First-principles data

HSEsol gives NaBiTi2O6 (R3) a calculated smallest direct gap of 3.965 eV. In experiments on Bi0.5Na0.5TiO3 (rhombohedral perovskite, R3c), the band gap is 3.3 eV.
PBE predicts that WCrP2I2 (P-6m2) (remark: doubtful: it includes the strain energy of another functional's geometry) has a formation energy of 0.4 eV per atom.
PBE predicts that L12 Co₃Ta has a volume of 12 Å³ per atom. As measured, it has a volume of 12.36 Å³/atom (diffraction).
PBE+D3(BJ) predicts that Hf3ZrS7Se (Cm) (-2.4% uniaxial strain along [010]) has a hole mass (harmonic mean over directions) of 0.281 m_e, an energy relative to the unstrained cell of 5.728 meV/atom and a uniaxial stress, positive in tension of -3.467 GPa.
PBEsol gives Ga₂InLuO₆ (P3̄m1, trigonal) (in the unit cell of ScInGa₂O₆) (remark: doubtful) a mean distance from the Lu site to its 6 nearest neighbours of 2.170 Å.
LDA gives ordered Mg₀.₅Zn₀.₅SiO₃ (R3, rhombohedral) a bulk modulus of 219 GPa.
r2SCAN gives Sb₂S₂Te (I4/mmm, tetragonal) (remark: doubtful) a density of states within about 0.2 eV of the Fermi level of 0.113 states/eV per atom.
SevenNet-0 (machine-learned potential) gives ordered Hg₀.₅Zn₀.₅Se (P3m1, trigonal) a bulk modulus of 47 GPa.
rev-vdW-DF2 gives CoCl₂ (P3̄m1, trigonal) a magnetic moment of 1.0 μB per atom.
PET-OMat-S (machine-learned potential) predicts that Pt2PdNiSi4 (Pm) has a shear modulus (Hill average) of 62.92 GPa and a Young's modulus (Hill average) of 167.1 GPa.
PBEsol predicts that Al₄CoRh (P4/mmm, tetragonal) (remark: without LO-TO splitting) has a highest zone-center phonon of 406 cm⁻¹.
RPBE gives AlInO₃ (P6₃/mmc, hexagonal) (remark: doubtful: it includes the strain energy of another functional's geometry) a formation energy of -2.0 eV per atom.
MACE-MPA-0 (machine-learned potential) gives Hg₃SeTe₂ (I4̄m2, tetragonal) a volume of 35 Å³ per atom.
HSE06@PBE gives AlGa₂BN₄ (P3m1, trigonal) (at 6 GPa) a calculated band gap of 4.6 eV.
PBEsol predicts that Cu2S (P43212) (-0.5% uniaxial strain along [110]) has a volume of 14 Å³ per atom. Experiment gives unstrained Cu2S (P43212) a volume of 15.02 Å³/atom (diffraction).
MACE-MPA-0 (machine-learned potential) gives Ga₂CdSe₄ (I4̄, tetragonal) (in the unit cell of CdGa₂S₄) an elastic constant C44 of 34.05 GPa, a Poisson's ratio (Hill average) of 0.364, a longitudinal speed of sound in a polycrystal of 3.917 km/s, a transverse speed of sound in a polycrystal of 1.812 km/s and an elastic Debye temperature of 211.8 K.
r2SCAN predicts that ordered MoSe₁.₅Te₀.₅ (P3m1, trigonal) has a calculated band gap of 0.4 eV. Experimentally, MoSe1.5Te0.5 (alloy, P63/mmc) has an optical gap of 1.42 eV (1 layer, photoluminescence peak).
PBE+D3(BJ) predicts that MoTaSb₂Cl₂ (P6̄m2, hexagonal) has a formation energy of -0.3 eV per atom.
PBE predicts that ordered Ba₀.₅Sr₀.₅MnO₃ (P6̄m2, hexagonal) (alternating spin-up and spin-down (0001) planes) has a volume of 13 Å³ per atom.
HSE06 gives ordered MgSn₀.₅Si₀.₅O₃ (R3, rhombohedral) a calculated band gap of 5.1 eV.
PBE predicts that CuCdZn2O4 (Amm2) has a formation energy of -1.0 eV per atom.
MACE-MPA-0 (machine-learned potential) gives wurtzite CdS (P6₃mc, hexagonal) (remark: doubtful: it includes the strain energy of another functional's geometry) a formation energy of -0.6 eV per atom. Measurements on it find a formation enthalpy of -161.9 kJ/mol (hexagonal).
PET-OMAD-S (machine-learned potential) predicts that Sn2SbAuSe5 (P3m1) has an elastic constant C11 of 54.68 GPa, an elastic constant C12 of 69.22 GPa, an elastic constant C13 of 48.64 GPa, an elastic constant C33 of 73.03 GPa and an elastic constant C44 of 0.95 GPa.
PBE predicts that TiNi (P4/mmm, tetragonal) has a density of states within about 0.2 eV of the Fermi level of 1.397 states/eV per atom, a mean Fermi velocity of 3.202 10⁵ m/s and an energy relative to the CsCl type structure of 18.28 meV/atom.
MACE-MPA-0 (machine-learned potential) predicts that CuNi (P6̄m2, hexagonal) has a formation energy of 0.0 eV per atom.
PBE gives Pd3HgCd3Sn (Pm) a volume of 19 Å³ per atom.
BLYP predicts that AlScLa₂O₆ (R3̄, rhombohedral) (remark: doubtful) has an electron effective mass of 3.02 electron masses.
SCAN gives Ta2NbSi6 (C222) a density of states within about 0.2 eV of the Fermi level of 0.352 states/eV per atom.
rev-vdW-DF2 gives WNbS₄ (P6̄m2, hexagonal) (ε_biax = +1.6% in the (0001) plane, all other strains zero) a mean distance to the nearest neighbour of 2.458 Å, a shortest distance from W to its first shell of neighbours of 2.444 Å and a longest distance from W to its first shell of neighbours of 2.444 Å.
r2SCAN predicts that Al3P2As (P3m1) has an electron effective mass of 0.32 electron masses.
PBE+D3(BJ) predicts that ordered Sn₀.₅Ge₀.₅ (Pmma, orthorhombic) (sheared by +1.5% between the [100] and [010] axes) has a lowest optical phonon at the zone centre (negative if imaginary) of 44.65 cm⁻¹.
PBEsol predicts that cubic perovskite ZrBaO₃ (under uniaxial strain of -2.4% in the [110] direction) has an electron effective mass of 0.46 electron masses.